r2SCAN+rVV10 predicts that CdSb$_{2}$Se (space group P6$_{3}$/mmc, no. 194) has a V/N of 32.6 Å³/atom.

r2SCAN+rVV10 predicts that YIn$_{3}$Te$_{4}$ (space group Pm$\bar{3}$m, no. 221) has a V/N of 30.7 Å³/atom.

r2SCAN+D3 gives (H$_{3}$O)NO$_{3}$ (space group R3, no. 146) a V/N of 9.0 Å³/atom. Measurements on (H3O)NO3 (Pna21) find a volume of 9.20 Å³/atom (diffraction).

r²SCAN predicts that Al2BP3O12 (space group P1) has a V/N of 13.2 Å³/atom.

r²SCAN predicts that ScBeAs (space group P6$_{3}$/mmc, no. 194) has a V/N of 15.1 Å³/atom.

r²SCAN gives Mg$_{3}$Ti$_{2}$B$_{10}$ (space group P6/mmm, no. 191) a V/N of 9.1 Å³/atom.

r²SCAN predicts that ThTe (space group P6$_{3}$/mmc, no. 194) has a V/N of 31.2 Å³/atom. When ThTe (Pm-3m) is measured, the volume is 28.27 Å³/atom (diffraction).

r²SCAN gives Th$_{3}$Si$_{3}$PH$_{2}$ (space group P$\bar{6}$2m, no. 189) a V/N of 19.3 Å³/atom.

PBEsol gives SrRu$_{2}$Sb$_{2}$ (space group I4/mmm, no. 139) a V/N of 22.1 Å³/atom.

r2SCAN+rVV10 gives TlBiSF$_{2}$ (space group P3m1, no. 156) a V/N of 21.6 Å³/atom.

r²SCAN gives LaN2 (space group C2/c) a V/N of 14.7 Å³/atom.

PBEsol gives Al$_{2}$AsHTe (space group P3m1, no. 156) a V/N of 23.8 Å³/atom.

r²SCAN predicts that K$_{2}$TeS$_{2}$ (space group Cmc2$_{1}$, no. 36) has a V/N of 29.6 Å³/atom.

r²SCAN gives NaTl$_{2}$F$_{3}$ (space group I4/mmm, no. 139) a V/N of 19.0 Å³/atom.

r²SCAN gives TaVRu$_{2}$ (space group Fm$\bar{3}$m, no. 225) a V/N of 14.8 Å³/atom.

PBEsol predicts that Li5Sr (space group P6/mmm) has a V/N of 26.3 Å³/atom.

r²SCAN predicts that NaZn(OH)3 (space group P42bc) has a V/N of 9.5 Å³/atom.

r²SCAN gives ScFeGa$_{5}$ (space group P4/mmm, no. 123) a V/N of 16.2 Å³/atom.

r²SCAN gives Ta$_{4}$NiBeH (space group I222, no. 23) a V/N of 13.4 Å³/atom.

r²SCAN predicts that MgCoGe$_{2}$ (space group Pbam, no. 55) (nonmagnetic calculation) has a V/N of 14.9 Å³/atom.

PBEsol predicts that La$_{3}$BN (space group Cmcm, no. 63) has a V/N of 21.3 Å³/atom.

r2SCAN+rVV10 predicts that TeSeO$_{4}$ (space group Ima2, no. 46) has a V/N of 15.2 Å³/atom. In the lab, TeSeO4 (P1) shows a volume of 15.14 Å³/atom (diffraction).

r²SCAN predicts that Sr$_{3}$Cu$_{3}$Zn (space group R3m, no. 160) has a V/N of 28.0 Å³/atom.

r2SCAN+rVV10 predicts that beta-Cd$_{3}$TeO$_{6}$ has a V/N of 13.4 Å³/atom.

r²SCAN predicts that SrSn2P2 (space group R-3m) has a V/N of 26.2 Å³/atom.

r²SCAN predicts that K2Nb2Si3O12 (space group P213) has a V/N of 13.8 Å³/atom.

r2SCAN+rVV10 predicts that ZrSb (space group Cmcm, no. 63) has a V/N of 23.5 Å³/atom.

r2SCAN+rVV10 predicts that NaTlAl$_{2}$Te$_{4}$ (space group I422, no. 97) has a V/N of 29.9 Å³/atom.

r²SCAN predicts that Y3ZrH12 (space group Imm2) has a V/N of 9.0 Å³/atom.

r²SCAN predicts that Cs3ZnAsO (space group P63mc) has a V/N of 42.3 Å³/atom.

r²SCAN gives tetrarooseveltite (BiAsO$_{4}$) a V/N of 12.7 Å³/atom. Measurements on it find a volume of 12.58 Å³/atom (diffraction).

r²SCAN gives KAgSe (space group P6$_{3}$/mmc, no. 194) a V/N of 27.3 Å³/atom. As measured, KAgSe (P4/nmm) has a volume of 25.84 Å³/atom (diffraction).